We ran GGA-PBEsol on tetragonal Na2Zn2O3 (P4_32_12, no. 96) and found that its formation energy per atom is -1.45 eV per atom.
When Ca3NAs (Pm-3m) is calculated with WC, the bulk modulus B is 65 GPa.
When hexagonal Mn2IrCoGe2 (P-6m2, no. 187) is calculated with GGA-PBEsol, the formation energy per atom is -0.17 eV per atom.
When rocksalt sodium iodide (110) (film 4.5 angstroms in thickness) is calculated with HSE, the calculated lowest direct bandgap is 4.431 eV. Experimentally, bulk NaI (Fm-3m) has a band gap of 5.86 eV.
We ran GGA-PBE on tetragonal MgScAg2 (P4/mmm, no. 123) and found that its calculated band gap E_g is 0.00 eV.
When orthorhombic ordered CuIn0.5Ga0.5O2 (Pmma, no. 51) is calculated with HSE, the calculated largest E_g near the Fermi energy is 1.935 eV and the calculated HOMO-LUMO gap is 1.935 eV.
We ran GGA-PBE on monoclinic ordered Mg0.25Cd0.25Zn0.5O (010) (Cm, no. 8) (film 8.4 angstroms in thickness) and found that its ionization energy is 5.80 eV.
We ran GGA-PBEsol on Al3BiAsSb (P3m1) and found that its mean atomic volume is 27.9 Å³/atom.
When Sb_Ge in rhombohedral GeBi2Se4 (R3m, no. 160) (substituted fraction x = 1/4) is calculated with r2SCAN+rVV10, the calculated largest E_g near the Fermi energy is 0.418 eV and the calculated HOMO-LUMO gap is 0.000 eV.
We ran SevenNet-l3i5 (machine-learned potential) on neutral V_Al (next to 3 Al, 3 Cu, 2 Ni and 3 Pt) in trigonal PtNiCuAl2 (P3m1, no. 156) (30-atom supercell, referenced to the pure elements) and found that its formation enthalpy is 3.16 eV.
We ran GGA-PBE on a neutral Ga interstitial in zinc-blende GaP (F-43m) (32-atom cell) and found that its largest displacement of a host atom is 0.111 angstrom.
When Ca2Ge (Pnma) is calculated with r²SCAN, the mean atomic volume is 27.9 Å³/atom. In experiments on Ca2Ge (P63mc), the volume is 31.39 Å³/atom (diffraction).
We ran GGA-PBEsol on orthorhombic Sr3As4 (010) (Fdd2, no. 43) (film 13.3 angstroms in thickness) and found that its γ_surf is 0.55 J/m^2.
We ran HSE06@PBE on monoclinic MgSn2O3 (P2_1/m, no. 11) and found that its calculated largest E_g near the Fermi energy is 1.919 eV and its calculated HOMO-LUMO gap is 1.919 eV.
When monoclinic PdNi3Si4 (P2_1/m, no. 11) is calculated with PET-OMat-S (machine-learned potential), the mean atomic volume is 12.9 Å³/atom.
We ran PBE+D3(BJ) on a two-dimensional crystal of monoclinic WReS2Te2 (Pm, no. 6) (1 ML) (remark: doubtful) and found that its workfunction is 3.94 eV.
We ran WC on rhombohedral ordered In0.5Ga0.5As0.5Sb0.5 (11-20) (R3m, no. 160) (film 8.5 angstroms in thickness) and found that its calculated band gap E_g is 0.87 eV.
When monoclinic InGa2Sb3 (Cm, no. 8) is calculated with GGA-PBE, the a is 7.789 angstrom, the unit-cell parameter b is 13.47 angstrom, the c lattice constant is 4.484 angstrom, the mass per unit volume is 5.346 g/cm3, the mean nearest-neighbour distance is 2.718 angstrom and the average distance between In and its 4 nearest neighbours is 2.853 angstrom.
When trigonal GaAlNAs (11-20) (P3m1, no. 156) (film 5.4 angstroms in thickness) is calculated with GGA-PBE, the γ_surf is 0.36 J/m^2.
When a two-dimensional crystal of InSb3Se3TeS2 is calculated with PBE+D3 (remark: doubtful), the ionization energy is 5.31 eV.
When neutral Nb_Li (next to 2 Cu, 2 Li, 6 Nb and 1 Zr) in orthorhombic LiZrNbCu (Pmm2, no. 25) (32-atom supercell, referenced to the pure elements) is calculated with r²SCAN (remark: doubtful: it includes the strain energy of another functional's geometry), the formation enthalpy is 0.24 eV.
When Cl_O (site 2 of 3) in orthorhombic ordered Ta0.25Nb0.75O2 (Cmmm, no. 65) (substituted fraction x = 1/16) is calculated with GGA-PBEsol (remark: doubtful: it includes the strain energy of another functional's geometry), the substitutional energy is 2.65 eV.
We ran LDA on Cd2Al4Se3S5 (Cm) and found that its formation energy per atom is -0.97 eV per atom.
We ran PW91 on monoclinic SnGe2SeTe2 (010) (Cm, no. 8) (film 8.5 angstroms in thickness) and found that its CBM depth below vacuum is 3.93 eV.
We ran GGA-PBEsol on a neutral Te vacancy (site 1 of 3) in a sheet of Sb4SeTe5 (20-atom cell) (remark: doubtful) and found that its ionization energy is 4.63 eV.
When a two-dimensional crystal of monoclinic ordered Na0.5Li0.5NbBr6 (Pc, no. 7) (2 layers thick) is calculated with GGA-PBE, the m_h* (harmonic average over directions) is 1.776 m₀.
When the (001) surface of Ta2NbGe6 (C222) (20.5 Å film) is calculated with GGA-PBE, the workfunction is 4.37 eV.
When Se_Te (next to 2 Bi and 1 Sb) in a sheet of BiSbTe3 (substituted fraction x = 1/12) is calculated with GGA-PBE, the a is 4.349 angstrom, the unit-cell parameter b is 7.541 angstrom, the vertical distance between the top and bottom atoms is 7.548 angstrom, the mean dopant–neighbour distance over the 3 closest atoms is 2.876 angstrom and the relative variation of the area per atom is -0.857 %.
When the (11-20) surface of MgCd2ZnO4 (P3m1) (8.5 Å film) is calculated with LDA, the CBM depth below vacuum is 4.83 eV.
When orthorhombic ordered CoNiAs1.5P0.5 (Pmm2, no. 25) is calculated with GGA-PBE, the formation energy per atom is -0.31 eV per atom.
We ran vdW-DF on WC-type niobium nitride (11-20) (film 10.4 angstroms in thickness) and found that its workfunction is 3.74 eV. In experiments on NbN (phase not stated), the work function is 3.92 eV.
When neutral Nb_Hf (site 1 of 3) in monoclinic Hf3NbS8 (P2/m, no. 10) (24 atoms/cell) is calculated with GGA-PBEsol, the N(E) within ~0.4 eV of E_F is 0.352 states/eV per atom.